Formula; Space group; Functional; Remark; Result
Mg2ZnWO6; R3; a hybrid's calculation of manganese's light (HSE06 ΔSCF on r2SCAN+U's structure, scaled to measurement); relaxed in a mixed state, so perhaps too high; energy of Mn²⁺'s emission 1.579 eV
Bi7HfSb24S48; Cm; r2SCAN+rVV10; -; "shear modulus 18 GPa; Young's modulus 45 GPa"